First-principles data

Rh3IrAl4 (space group P4/mmm), biaxially strained by -2% in the (110) plane; HSE06 hybrid DFT; volume: 12.8 Å³/atom
Ir2Cu3Al3 (space group P3m1), biaxially strained by +0.5% in the (0001) plane; DFT (PBEsol); volume: 14.2 Å³/atom
RhSn (space group Pm-3m); BEEF-vdW; volume: 17.7 Å³/atom; vs experimental value: RhSn (P213): volume 16.92 Å³/atom (diffraction)
ordered Cd0.25Hg0.25Zn0.5Se (space group Pm); HSE06 hybrid DFT; volume: 26.0 Å³/atom
Ba2LuWO6 (space group P4/mmm); DFT (PBEsol); volume: 14.3 Å³/atom
TiGaPt10P2 (space group I4/mmm); PET-MAD-S 1.6 (machine-learned potential); volume: 15.2 Å³/atom
Co3GaC (space group Pm-3m); SOGGA; volume: 9.9 Å³/atom
Zn4O3Te (space group I-42m); r2SCAN meta-GGA; volume: 14.8 Å³/atom